Computed values

h-BN [P63/mmc] (-0.5% uniaxial strain along [11-20]) was studied in r2SCAN+rVV10, where its volume equals 8.7 Å³ per atom. In the lab, unstrained BN (P63/mmc) shows a volume of 9.04 Å³/atom (diffraction). rhombohedral Al3In2As3P2 [R3m, No. 160] (+0.5% biaxial strain in the (0001) plane) was studied in SevenNet-l3i5 (machine-learned potential), where its volume equals 25.0 Å³ per atom. rhombohedral Al2In2PSb3 [R3m, No. 160] was studied in MACE-MPA-0 (machine-learned potential), where its volume equals 30.3 Å³ per atom. HgSiF6 [R-3] was studied in SevenNet-0 (machine-learned potential), where its volume equals 13.7 Å³ per atom. Cd2Zn2STe3 [Pm] was studied in GGA-PBEsol (remark: doubtful: two programs disagree under PBEsol), where its volume equals 28.5 Å³ per atom. Within GGA-PBEsol, trigonal SnPbMgSe3 [P3m1, No. 156] is found to have a volume of 25.2 Å³ per atom. Within HSE, tetragonal AlNaTe2 [P-4m2, No. 115] is found to have a volume of 34.2 Å³ per atom. Within GGA-PBEsol, rhombohedral SnGe2C [R3m, No. 160] (at 4 GPa) is found to have a volume of 18.5 Å³ per atom. Within optB88-vdW, rhombohedral Mo2VTi2 [R-3m, No. 166] is found to have a volume of 15.4 Å³ per atom. tetragonal TiHfN2O [I4mm, No. 107] was studied in optB88-vdW+U, where its volume equals 16.1 Å³ per atom. Within GGA-PBEsol, trigonal Au9Ti2Hf [P-3m1, No. 164] is found to have a volume of 17.3 Å³ per atom. tetragonal Co2RuScC [P4/mmm, No. 123] was studied in PET-OMat-S (machine-learned potential), where its volume equals 11.9 Å³ per atom.